Computed values

With LDA, we obtain for the Ag-Sn compound AgSn (space group I4_1/amd, no. 141) a computed band gap of 0.00 eV. Calculations on HfNbCu (space group P4/nmm) with MS-PBEl yield a computed band gap of 0.00 eV. Calculations on alpha-Ti (space group P63/mmc) (+1.5% shear strain between [11-20] and [1-100]) with WC yield a computed band gap of 0.00 eV. Experimentally, unstrained Ti (P63/mmc) has a band gap of 0 eV (a metal, no gap). With r²SCAN, we obtain for wurtzite GaN (space group P6_3mc, no. 186) (uniaxial strain ε = -1.2% along [1-100]) a computed band gap of 2.27 eV. Experimentally, unstrained GaN (P63mc) has a band gap of 3.39 eV (bulk). Calculations on 3C-CSi (space group F-43m, no. 216) with LDA (VWN) yield a computed band gap of 1.32 eV. In the lab, CSi (F-43m) shows a band gap of 2.3 eV (3C, indirect). Calculations on BaBiCdK2Sb (space group I2_12_12_1, no. 24) with vdW-DF3-opt1 (remark: doubtful: the gap is so narrow that the bands may be crossed or inverted) yield a computed band gap of 0.09 eV. Calculations on the Ca-La-Ga compound CaLa2Ga3 (space group P4/mmm, no. 123) (uniaxial strain ε = +1.2% along [001]) with HSE06 yield a computed band gap of 0.00 eV. Calculations on GePtS (space group P2_13, no. 198) with GW (G₀W₀@r2SCAN) yield a computed band gap of 1.66 eV.